According to optPBE-vdW, U4Te3O4 in I4/mmm, no. 139 (+1.5% strain applied along the [001] axis) has a net spin moment of 0.9 μB per atom.
At the r2SCAN+SOC level, BiVF6 in Fm-3m shows a net spin moment of 0.2 μB per atom.
At the r2SCAN+D3(BJ) level, C20H12N4NiS8 in P-1, no. 2 shows a net spin moment of 0.0 μB per atom.
At the DFT-PBEsol level, the Cr-Mo-Mn-Rh compound CrMoMn2Rh12 in I4/mmm, no. 139 shows a net spin moment of 0.4 μB per atom.
According to DFT (LDA), CrSb2 (chromium antimonide) in Pnn2, no. 34 (+2% strain applied along the [100] axis) has a net spin moment of 0.0 μB per atom. Measurements on unstrained CrSb2 (I4/mcm) find a saturation moment per atom of 0.4 μB (saturation moment).
At the r2SCAN+rVV10 level, Nb2FeNi9 in P4/mmm shows a net spin moment of 0.4 μB per atom.
At the DFT-r2SCAN level, CeSF in P4/nmm (+1.5% biaxial strain in the (001) plane, other dimensions held) shows a net spin moment of 0.3 μB per atom.
At the DFT-PBEsol level, TiFe6Ge4Si2 in P6/mmm, no. 191 (+1.5% strain applied along the [1-100] axis) (remark: doubtful) shows a net spin moment of 0.0 μB per atom.
At the SCAN level, CuCr2S4 (copper chromium sulfide) in P2/m, no. 10 shows a net spin moment of 0.7 μB per atom. Experimentally, CuCr2S4 (normal spinel, Fd-3m) has a saturation moment per atom of 0.654 μB.
According to optB86b-vdW, the Y-Co-Mg compound YCo2Mg3 in P6/mmm, no. 191 has a net spin moment of 0.2 μB per atom.
According to r2SCANh, MnGeCl4 in C2/m has a net spin moment of 0.8 μB per atom.
At the TPSS level, VPd3 in Pm-3m (+4.5% uniaxial strain along [001]) shows a net spin moment of 0.3 μB per atom.
At the r2SCAN+rVV10 level, the Mn-Fe-Pt-Pd compound MnFe2Pt2Pd5 in P4mm, no. 99 shows a net spin moment of 1.2 μB per atom.
At the DFT-PBEsol level, VMoFe2As4 (vanadium molybdenum iron arsenide) in Pm, no. 6 shows a net spin moment of 0.6 μB per atom.
According to MVS, CrIr3 in P63/mmc (+2.25% uniaxial strain along [0001], other dimensions held) has a net spin moment of 0.3 μB per atom.
According to PBEsol+SOC, inverse Heusler Mn2CoGe in F-43m, no. 216 (under biaxial strain of -2.25% in the (001) plane) has a net spin moment of 0.7 μB per atom. When unstrained Mn2CoGe (F-43m) is measured, the saturation moment per atom is 0.7475 μB (polycrystal, 5 K, SQUID).
According to DFT-r2SCAN, VPt2S2Se4 in P-3m1, no. 164 (magnetic ordering: ferromagnetic) has a net spin moment of 0.1 μB per atom.
According to DFT-r2SCAN, the V-Pd-Au compound VPd4Au3 in Fmmm, no. 69 (under biaxial strain of -2% in the (001) plane) has a net spin moment of 0.0 μB per atom.
According to DFT (LDA), ordered ReS0.5Se0.5Te in R3m, no. 160 (remark: doubtful: it relaxed to a cell whose proportions differ from the given one's by over 8%) has a net spin moment of 0.0 μB per atom.
At the DFT-PBEsol level, the Sc-Ti-Mn compound ScTiMn4 in P4/mmm, no. 123 shows a net spin moment of 0.2 μB per atom.
According to DFT-PBEsol, KReBr6 (potassium rhenium bromide) in R-3, no. 148 (under biaxial strain of -2% in the (0001) plane) has a net spin moment of 0.2 μB per atom.
At the DFT-PBEsol level, the Fe-Ir-Rh-Pt compound Fe2IrRh3Pt3 in Cm, no. 8 (under biaxial strain of +1.5% in the (010) plane) (remark: not the ground state) shows a net spin moment of 0.7 μB per atom.
According to DFT-r2SCAN, Na6CrS4 (sodium chromium sulfide) in P63mc, no. 186 (magnetic ordering: ferromagnetic) has a net spin moment of 0.4 μB per atom.
At the DFT-PBEsol level, the Mn-Fe-Al compound MnFe4Al3 in P4/mmm, no. 123 (remark: doubtful: the run may have ended in a false, metastable or unconverged electronic or spin state) shows a net spin moment of 0.2 μB per atom.